According to PET-MAD-S 1.6 (machine-learned potential), M'-O4TaY (space group P2/c, no. 13) ((100) in-plane biaxial strain of +2%) has a volume of 12.6 Å³/atom. When unstrained O4TaY (P2/c) is measured, the volume is 12.25 Å³/atom (diffraction).